With GGA-PBE, we obtain for Ho6Tb2Fe5C12 (C2/m, no. 12) a V/N of 14.1 Å^3/atom.
Calculations on La2Au3Sb (Pmm2, no. 25) with GGA-PBEsol yield a density of states within about 0.2 eV of the Fermi energy of 0.538 states/eV per atom.
With rev-vdW-DF2, we obtain for ordered W0.75Mo0.25S2 (Pmm2, no. 25) (ε_biax = -0.8% in the (010) plane) a calculated direct band gap of 1.391 eV. In the lab, W0.75Mo0.25S2 (alloy, P63/mmc) shows a band gap of 2.27 eV (1 layer, 300 K, scanning tunnelling spectroscopy).
Calculations on Mg2TiSn3O10 (Cm) (+2.25% biaxial strain in the (001) plane, other dimensions held) with DFT-LDA yield an electron effective mass of 0.42 m_0.
With rVV10, we obtain for Ge4STeSe2 (Pm, no. 6) (ε_biax = -1% in the (001) plane) (remark: doubtful) an electron effective mass of 0.26 m_0.
Calculations on CuNbO3 (R-3c, no. 167) with WC yield a heat of formation of -2.07 eV per atom.
With HSE06@PBE, we obtain for a 2D sheet of In6TeS5 (εxx = +1.5%, other strain components zero, x ∥ shortest lattice vector) (remark: doubtful) a VBM depth below vacuum of 6.72 eV.
With GGA-PBEsol, we obtain for hexagonal WC (P-6m2) (-1% biaxial strain in the (0001) plane) a density of states within about 0.2 eV of the Fermi energy of 0.137 states/eV per atom, a strain energy of 6.507 meV per atom and a half-trace of the in-plane stress tensor (compression negative) of -9.546 GPa.
Calculations on ordered SnS0.75Se1.25 (P3m1, no. 156) with r2SCAN meta-GGA yield a density of states within about 0.4 eV of the Fermi energy of 0.340 states/eV per atom.
Calculations on ordered In0.5Al0.5N (P4/mmm, no. 123) with r2SCAN meta-GGA yield a B0 of 221 GPa.
Calculations on Sr2BN2Cl (R-3m) with GGA-PBEsol yield a V/N of 20.2 Å^3/atom. Measurements on Sr2BN2Cl (Pnma) find a volume of 19.87 Å³/atom (diffraction).
Calculations on Ga5Al2P2As5 (R3m, no. 160) (under uniaxial strain of +3% in the [1-100] direction) with GFN1-xTB (tight binding) yield a V/N of 23.3 Å^3/atom.
Calculations on a sheet of MnSb2Se2Te2 with DFT-LDA (remark: doubtful: the gap is so narrow that the bands may be inverted) yield an electron effective mass of 0.81 m_0.
Calculations on MgInAlO4 (R3m, no. 160) (under uniaxial strain of -1% in the [1-100] direction) with MACE-MPA-0 (machine-learned potential) yield a strain energy of 0.580 meV per atom and an axial stress under uniaxial loading (tensile positive) of -1.604 GPa.
Calculations on Ga3PO7 (R3m, no. 160) with HSE06 hybrid DFT yield a calculated direct band gap of 5.395 eV.
With Tersoff (force field), we obtain for β-gallium nitride (under uniaxial strain of +0.75% in the [001] direction) a V/N of 11.4 Å^3/atom. Measurements on unstrained GaN (P63mc) find a volume of 11.52 Å³/atom (diffraction).
Calculations on HfSi4C5 (R3m, no. 160) with GFN1-xTB (tight binding) yield a calculated direct band gap of 1.387 eV.
Calculations on Sc3Ni13B2 (P6/mmm, no. 191) with GGA-PBE yield a magnetic moment of 0.08 μB/atom.
Calculations on MnP-type PdSi (Pnma) (-0.75% biaxial strain in the (001) plane) with PET-OMat-S (machine-learned potential) yield a V/N of 15.0 Å^3/atom. Experiment gives unstrained PdSi (Pnma) a volume of 14.65 Å³/atom (diffraction).
Calculations on CuInAl (Amm2, no. 38) (under uniaxial strain of +0.5% in the [100] direction) with GGA-PBE yield a lattice parameter a of 9.094 Å, a b of 5.126 Å, a lattice constant c of 9.103 Å, a mass density of 6.428 g cm⁻³, a mean nearest-neighbour distance of 2.665 Å and a smallest first-neighbour distance of copper of 2.562 Å.
Calculations on ZrTaW2Si8 (C222, no. 21) (under uniaxial strain of -3% in the [100] direction) with GGA-PBEsol (remark: doubtful) yield a strain energy of 7.280 meV per atom.
With PET-OMat-S+D3(BJ) (machine-learned potential), we obtain for Cs4NaLiSb2Cl12 (I4/mmm) (-1% uniaxial strain along [001]) a strain energy of 0.475 meV per atom and an axial stress under uniaxial loading (tensile positive) of -0.505 GPa.
Calculations on MnFeCo6 (Fm-3m, no. 225) (in the MnFePd6 lattice) with r2SCAN meta-GGA yield a density of states within about 0.2 eV of the Fermi energy of 0.842 states/eV per atom, a spin polarization near EF of -63.45 % and a maximum atom-resolved spin moment of 3.957 μ_B.
Calculations on ReWSe4 (P-6m2) with PBE+D3(BJ) yield a heat of formation of -0.31 eV per atom.